First-principles data

Crystal; Space group; Theory; Volume [Å³/atom]; observed
BN; P63/mmc; HSE06+D3; 10; volume = 9.04 Å³/atom (diffraction)
tungsten silicide; C2/m, monoclinic; r²SCAN; 14; WSi2 (I4/mmm): volume = 13.48 Å³/atom (diffraction)
NaZrIr5Si2; P4/mmm, tetragonal; r²SCAN; 16; -
V6CoSi; Pm-3, cubic; r²SCAN; 13; -
Ce8Pt2ZrO20; C2/m, monoclinic; r²SCAN; 13; -
Mg2Pd5Hg5Te2; Cmcm, orthorhombic; r²SCAN; 20; -
FeVSi2O6; Pbcn; r2SCAN+U; 11; -
Ti14W4B4C17; P-3m1, trigonal; r²SCAN; 10; -
CsSc5Zr2Te12; C2/m; r2SCAN+rVV10; 35; -
SrAl2ThO6; R32, rhombohedral; r²SCAN; 11; -
LiZn8Be6AlS16; P1, triclinic; r2SCAN+rVV10; 17; -
Rb2Ir2PtGe3; P-42m, tetragonal; r²SCAN; 27; -
beryllium silicon nitride; P2_12_12_1, orthorhombic; r²SCAN; 9; BeSiN2 (Pna21): volume = 8.36 Å³/atom (diffraction)
LaTa2O6; R32, rhombohedral; r²SCAN; 14; -
Y2Bi4S9; C2/m, monoclinic; HSE06+D3; 25; -
Na2Co5O10; C2/m; r2SCAN+U+rVV10; 10; -
LiSrGaN2; C2/m; r²SCAN; 13; volume = 13.00 Å³/atom (diffraction)
MnZn2P2; P-3m1; r²SCAN; 17; -
HfO2; C2/m; r²SCAN; 14; HfO2 (P21/c): volume = 11.53 Å³/atom (diffraction)
zinc(II) iodide; P1, triclinic; r²SCAN; 38; -
molybdenum digermanide; Fddd, orthorhombic; r²SCAN; 15; MoGe2 (Pnma): volume = 15.65 Å³/atom (diffraction)
RbPb2Br5; I4/mcm, tetragonal; r2SCAN+rVV10; 32; volume = 32.05 Å³/atom (diffraction)
Cu3Ti3O8; P4_332, cubic; r²SCAN; 11; -
CsC4; Pmma; r2SCAN+rVV10; 13; -